r²SCAN run on β-GaAlO₃ finished: density-of-states mass of the electrons = 0.35 mₑ, electron mass in the lightest direction = 0.32 mₑ, electron mass in the heaviest direction = 0.38 mₑ, electrons' distance to the next band at their edge = 2.31 eV, density-of-states mass of the holes = 4.73 mₑ, hole mass in the lightest direction = 2.16 mₑ
r²SCAN run on delafossite CuAlO₂ (space group R3̄m, rhombohedral) finished: density-of-states mass of the electrons = 0.87 mₑ, electron mass in the lightest direction = 0.40 mₑ, electron mass in the heaviest direction = 1.35 mₑ, electrons' distance to the next band at their edge = 4.61 eV, density-of-states mass of the holes = 17.53 mₑ, hole mass in the lightest direction = 1.85 mₑ; vs lab value: hole mass = 0.9 m_e (delafossite 3R, single crystal, in the basal plane, 300 K, ARPES)